Simulation summary

[LDA] SC16 AlAs, (001) facet, 13.9 Å slab: electron affinity (EA) = 4.45 eV [expt.: AlAs (F-43m): electron affinity = 3.5 eV (300 K)]
[PBE+D3] hexagonal ZnS, (11-20) facet, 5.7 Å slab: electron affinity (EA) = 3.35 eV [expt.: ZnS (zincblende, F-43m): electron affinity = 3.9 eV]
[PBEsol] LaNi4Pt in Cmmm: formation enthalpy = -0.42 eV atom⁻¹
[PBEsol] PtPdSi in P-62m: density of states within about 0.4 eV of the Fermi energy = 0.184 states/eV per atom
[PBE] Cd2AsBr in P3m1, neutral Br vacancy (V_Br), 36-atom simulation cell, with respect to the elemental phases (remark: doubtful: it includes the strain energy of another functional's geometry): ΔE_f = 2.71 eV
[PBEsol] WMoS2Se2 in P3m1, Br on the S site (Br_S) (next to 3 Mo), substituted fraction x = 1/8 (remark: doubtful: it includes the strain energy of another functional's geometry): energy of substitution = 1.48 eV
[r2SCAN] Li2CdPb in Fm-3m, Al on the Cd site (Al_Cd), substituted fraction x = 1/8: lattice constant a = 6.777 Å, mean distance between the dopant and its 8 nearest neighbours = 2.929 Å, relative variation of the volume per atom = -0.790 %
[HSE06] orthorhombic CsPbBr3 in Pnma, (010) facet, 6.8 Å slab: IP = 6.50 eV [expt.: CsPbBr3 (Pnma): ionisation energy = 5.8 eV (film)]
[PBEsol] VNbS4 in Cmmm: density of states within about 0.4 eV of the Fermi energy = 0.651 states/eV per atom
[r2SCAN] Hf3MoW2N6 in P3: density of states within about 0.4 eV of the Fermi energy = 0.165 states/eV per atom
[MACE-MPA-0 (machine-learned potential)] Fe7Co in I4/mmm, neutral Fe vacancy (V_Fe) (site 1 of 3), biaxially strained by -2.4% in the (001) plane, supercell of 32 atoms, cobalt-rich: ΔE_f = 1.82 eV
[r2SCAN] ordered W0.5Mo0.5N in P3m1, neutral N vacancy (V_N) (next to 1 Mo and 3 W), 36-atom simulation cell, with respect to the elemental phases: ΔE_f = 1.35 eV
[PBE] ordered Mg0.5Zn0.5O in C2/m, (010) facet, 4.5 Å slab (remark: doubtful: it includes the strain energy of another functional's geometry): surface energy γ = 1.86 J/m²
[PBEsol+D3] BeAlB, (110) surface slab, ~9 Å thick, outermost Al replaced by Zn (remark: doubtful): density of states within about 0.2 eV of the Fermi energy = 0.249 states/eV per atom
[WC] ZrO2, (100) surface slab, ~9 Å thick, outermost Zr replaced by Sn: IP = 5.81 eV
[PBE] W3MoTe7Se in Pm: density of states within about 0.4 eV of the Fermi energy = 0.310 states/eV per atom
[PBEsol] SnSi2Ge3 in P3m1, Bi on the Si site (Bi_Si) (site 2 of 2), substituted fraction x = 1/8: density of states within about 0.4 eV of the Fermi energy = 0.158 states/eV per atom
[rev-vdW-DF2] Fe2PCl in P4mm, two-dimensional crystal, 4-layer (remark: doubtful): work function φ = 3.77 eV
[PBE] KBBF (KBe2BO3F2) in R32: lattice constant a = 4.459 Å, c = 19.49 Å [expt.: a = 4.427, c = 18.744 Å (diffraction)]
[HSE06@PBE] scheelite-type BaWO4, (001) facet, 6.5 Å slab: electron affinity (EA) = 1.68 eV
[PBEsol] Au5Sb in R32, Si on the Sb site (Si_Sb), substituted fraction x = 1/4 (remark: doubtful): density of states within about 0.4 eV of the Fermi energy = 0.289 states/eV per atom
[r2SCAN] Sr2HfRuO6 in I4/m, K on the Sr site (K_Sr), substituted fraction x = 1/6 (remark: doubtful: it includes the strain energy of another functional's geometry): energy of substitution = 2.71 eV
[PET-MAD-S 1.6 (machine-learned potential)] PtCuAl3 in P3m1: volume = 15.4 A^3/atom
[MS2] Ti3TaAl8 in Imm2, neutral Al vacancy (V_Al) (site 4 of 8), supercell size: 24 atoms: density of states within about 0.4 eV of the Fermi energy = 0.476 states/eV per atom